* scheelite-type SrMoO4 [I41/a]: PET-OMAD-S (machine-learned potential) (remark: without LO-TO splitting) highest-frequency Γ mode without LO–TO splitting 872 cm^-1 [experiment: highest zone-centre phonon 886 cm⁻¹ (powder, FT-Raman)]
* TaZr2NbN4 [P-6m2]: DFT-r2SCAN (remark: without LO-TO splitting) highest-frequency Γ mode without LO–TO splitting 654 cm^-1
* IrRu [P-6m2, no. 187]: PET-OMAD-S (machine-learned potential) (remark: without LO-TO splitting) highest-frequency Γ mode without LO–TO splitting 237 cm^-1
* cubic magnesium stannide: DFT-r2SCAN (remark: without LO-TO splitting) highest-frequency Γ mode without LO–TO splitting 225 cm^-1 [experiment: highest zone-centre phonon 221 cm⁻¹ (antifluorite, ceramic, 300 K, Raman spectroscopy)]
* α-potassium hydrogen fluoride [I4/mcm, no. 140], at 8 GPa: PET-OMAD-S (machine-learned potential) (remark: without LO-TO splitting) highest-frequency Γ mode without LO–TO splitting 1781 cm^-1 [experiment: KHF2 (I4/mcm) at ambient pressure: highest zone-centre phonon 1450 cm⁻¹ (infrared absorption between 90 and 293 K)]
* TaTiW$_2$ [Pmmm, no. 47]: DFT-PBEsol (remark: without LO-TO splitting) highest-frequency Γ mode without LO–TO splitting 283 cm^-1
* BeS$_2$Zn [P3m1, no. 156]: PET-OMAD-S (machine-learned potential) (remark: without LO-TO splitting) highest-frequency Γ mode without LO–TO splitting 569 cm^-1
* delta-Pd2Al3 [P-3m1]: DFT-PBEsol (remark: without LO-TO splitting) highest-frequency Γ mode without LO–TO splitting 339 cm^-1
* fluorite-type niobium dihydride [Fm-3m, no. 225]: DFT (LDA) (remark: without LO-TO splitting) highest-frequency Γ mode without LO–TO splitting 1316 cm^-1
* AlB2-type magnesium diboride: DFT-PBE (remark: doubtful; without LO-TO splitting) highest-frequency Γ mode without LO–TO splitting 688 cm^-1
* LiZnPS$_4$ (lithium zinc thiophosphate) [I-4, no. 82]: DFT-PBEsol (remark: without LO-TO splitting) highest-frequency Γ mode without LO–TO splitting 543 cm^-1
* Al$_2$GaP$_2$Sb [Cm, no. 8]: DFT-PBEsol (remark: without LO-TO splitting) highest-frequency Γ mode without LO–TO splitting 434 cm^-1
* SrSi$_2$ (strontium disilicide) [P-3m1, no. 164]: DFT-PBE (remark: without LO-TO splitting) highest-frequency Γ mode without LO–TO splitting 402 cm^-1
* AgCu$_2$Ir [P3m1, no. 156]: DFT-PBEsol (remark: without LO-TO splitting) highest-frequency Γ mode without LO–TO splitting 246 cm^-1
* Ga$_3$PSb$_2$ [Imm2, no. 44]: DFT-PBEsol (remark: without LO-TO splitting) highest-frequency Γ mode without LO–TO splitting 346 cm^-1
* CuIr [P4/mmm, no. 123]: DFT-PBE (remark: without LO-TO splitting) highest-frequency Γ mode without LO–TO splitting 237 cm^-1
* C$_3$Hf$_2$Ti [P-3m1, no. 164]: DFT-PBEsol (remark: without LO-TO splitting) highest-frequency Γ mode without LO–TO splitting 681 cm^-1
* Heusler LuNi$_2$Sn [Fm-3m, no. 225]: PET-OMAD-S (machine-learned potential) (remark: without LO-TO splitting) highest-frequency Γ mode without LO–TO splitting 163 cm^-1
* GaHPbSi [P3m1, no. 156]: DFT-PBE (remark: without LO-TO splitting) highest-frequency Γ mode without LO–TO splitting 1162 cm^-1
* antiperovskite OPbSr$_3$ [Pm-3m, no. 221]: DFT-PBEsol (remark: doubtful; without LO-TO splitting) highest-frequency Γ mode without LO–TO splitting 243 cm^-1
* chalcopyrite lithium gallium telluride [I-42d, no. 122], at 1 GPa: PET-OMAD-S (machine-learned potential) (remark: without LO-TO splitting) highest-frequency Γ mode without LO–TO splitting 354 cm^-1 [experiment: LiGaTe2 (I-42d) at ambient pressure: highest zone-centre phonon 340 cm⁻¹ (Raman and infrared spectra)]
* CdPbSe$_2$ [R-3m, no. 166]: DFT (LDA) (remark: without LO-TO splitting) highest-frequency Γ mode without LO–TO splitting 157 cm^-1
* rock-salt zirconium mononitride: SevenNet-l3i5 (machine-learned potential) (remark: without LO-TO splitting) highest-frequency Γ mode without LO–TO splitting 452 cm^-1
* MgSe$_2$Zn [P6$_3$mc, no. 186]: DFT-PBEsol (remark: without LO-TO splitting) highest-frequency Γ mode without LO–TO splitting 328 cm^-1
* VNb [Pm-3m]: MACE-MPA-0 (machine-learned potential) (remark: without LO-TO splitting) highest-frequency Γ mode without LO–TO splitting 205 cm^-1
* GaAlN2 [P3m1]: DFT-PBEsol (remark: without LO-TO splitting) highest-frequency Γ mode without LO–TO splitting 767 cm^-1
* Ge$_2$Si$_2$TaTi [F222, no. 22]: PET-MAD-S 1.6 (machine-learned potential) (remark: without LO-TO splitting) highest-frequency Γ mode without LO–TO splitting 373 cm^-1
* cubic lithium sulphide: DFT-PBEsol (remark: without LO-TO splitting) highest-frequency Γ mode without LO–TO splitting 387 cm^-1 [experiment: highest zone-centre phonon 373 cm⁻¹ (powder, Raman spectroscopy)]
* nickeline (nickel arsenide) [P6$_3$/mmc, no. 194]: DFT (LDA) (remark: without LO-TO splitting) highest-frequency Γ mode without LO–TO splitting 305 cm^-1
* AlN$_2$Sc [P-4m2, no. 115], -2.4% biaxial strain in the (001) plane, other dimensions held: PET-MAD-S 1.6+D3(BJ) (machine-learned potential) (remark: without LO-TO splitting) highest-frequency Γ mode without LO–TO splitting 737 cm^-1
* TaSiC2 [P-4m2]: PET-OMAD-S (machine-learned potential) (remark: without LO-TO splitting) highest-frequency Γ mode without LO–TO splitting 750 cm^-1
* rock-salt lead(II) selenide, -2.4% biaxial strain in the (001) plane: PET-MAD-S 1.6 (machine-learned potential) (remark: without LO-TO splitting) highest-frequency Γ mode without LO–TO splitting 74 cm^-1 [experiment: unstrained PbSe (Fm-3m): zone-centre TO phonon 44 cm⁻¹ (300 K)]